Computed values

PBEsol run on cubic SrF₂ (Fm3̄m, #225) finished: a = 5.768 Å, crystal density = 4.349 g/cm³, avg. NN distance r_NN = 2.497 Å, shortest F–neighbor distance in the first coordination shell = 2.497 Å, distance from F to its farthest first-shell neighbor = 2.497 Å; vs experiment: a = 5.8 Å (cubic, 300 K), density = 4.24 g/cm³ (293 K)
PBE run on rock salt MnS (remark: not the ground state) finished: V/N = 16 Å³/atom; vs experiment: volume = 17.82 Å³/atom (diffraction)
PBEsol run on orthorhombic NbTaO₅ (Pmn2₁, #31), -1.5% biaxial strain in the (001) plane finished: distance from O to its farthest first-shell neighbor = 2.248 Å, out-of-plane strain normal to (001) = 1.283 %
PET-OMat-S (machine-learned potential) run on TiCo2Bi (Fm-3m) (remark: doubtful: the cell is unstable against strain in DFT) finished: elastic stiffness constant C11 = 109.2 GPa, elastic stiffness constant C12 = 131.0 GPa, elastic stiffness constant C44 = 23.07 GPa
PBE+D3 run on rhombohedral ordered In₀.₅Al₀.₅N (R3m, #160), -0.8% uniaxial strain along [0001] finished: electron effective mass m* = 0.12 mₑ
MACE-MPA-0 (machine-learned potential) run on rhombohedral VAlCr₂Se₆ (R3, #146) finished: bulk modulus K = 52 GPa
PBEsol run on SnSi6Ge7 (R3m) finished: a = 3.966 Å, length of lattice vector c = 68.32 Å, crystal density = 4.258 g/cm³, avg. NN distance r_NN = 2.409 Å, shortest Ge–neighbor distance in the first coordination shell = 2.376 Å, distance from Ge to its farthest first-shell neighbor = 2.632 Å
MACE-MPA-0 (machine-learned potential) run on tetragonal V₂BiGdO₈ (I4̄m2, #119) finished: bulk modulus K = 109 GPa